Crystal  Symmetry  System  Theory  Remark  Result  measured
Ge1 Pb3 Se4  #6  P1 order  r2SCAN+rVV10  -  relative energy vs. Pm ordering 0.000 meV per atom  -
La1 Na1 O6 Zr2  #146  -2.25% uniaxial strain along [1-100]  sX-LDA  -  calculated energy gap 5.32 eV  -
Cu1 Fe1 Pd2  #139  spins parallel  GGA-PBEsol  -  largest on-site spin moment 3.152 μ_B; density of states N(E) averaged over approximately EF ± 0.4 eV 0.589 states/eV per atom; spin polarization near EF -50.43 %  -
Ag1 C1 Ni2 Ru1  #123  -  r²SCAN  -  bulk modulus B 222 GPa  -
ordered Ge1.5Si1.5N4  #5  -  GGA-PBEsol  -  volume 10.4 Å3/atom  -
Au1 Cu1 Li8  #88  -1% biaxial strain in the (001) plane  HSE12s  -  density of states N(E) averaged over approximately EF ± 0.4 eV 0.333 states/eV per atom  -
orthorhombic-I hafnium(IV) oxide  #61  +1.5% shear strain between [001] and [010]  r²SCAN  -  avg. NN distance rNN 2.068 Å; d_min(Hf–first shell) 2.029 Å; longest Hf bond length in the first coordination shell 2.209 Å  -
Ge9Sn  I-4  +0.8% biaxial strain in the (001) plane  HSE  doubtful  calculated energy gap 0.39 eV  Ge0.9Sn0.1 (alloy, Fd-3m): smallest direct gap = 0.53 eV (film, 59 nm, 82 K, photovoltage spectroscopy)
Pd3 Pt3 Sc2  #47  -  SevenNet-l3i5 (machine-learned potential)  -  volume 16.1 Å3/atom  -
SrCu4Ge3  P4/mmm  -  GGA-PBEsol  -  formation energy -0.20 eV/atom  -
ordered Ba0.5Sr0.5Si2  #10  -  SevenNet-0 (machine-learned potential)  -  volume 24.6 Å3/atom  -
C7 Si2 Ti2 W3  #160  -2% uniaxial strain along [0001]  GGA-PBEsol  -  density of states N(E) averaged over approximately EF ± 0.4 eV 0.389 states/eV per atom; elastic strain energy 3.663 meV per atom; stress along the uniaxial loading direction (positive for tension) -5.020 GPa  -
ordered Sr0.25Ca0.75Po  #221  +0.5% biaxial strain in the (110) plane  r²SCAN  -  directional harmonic mean hole mass ⟨1/mh*⟩⁻¹ 0.272 mₑ; median optical transition energy E_med 4.786 eV; elastic strain energy 0.310 meV per atom; mean in-plane stress (negative in compression) 0.339 GPa  -
Bi2 Se2 Te1  #160  +3% biaxial strain in the (0001) plane, other dimensions held  evGW0@r2SCAN  -  calculated energy gap 0.78 eV  unstrained Bi2 Se2 Te1 (alloy, R-3m): band gap = 0.25 eV (ARPES at 10-80 K)
cubic perovskite thallium manganese trifluoride  -  -  PBEsol+SOC  -  magnetic moment 0.00 μ_B/atom  -
Cd1 Se3 Te1 Zn3  #160  -  MACE-MPA-0 (machine-learned potential)  -  bulk modulus B 48 GPa  -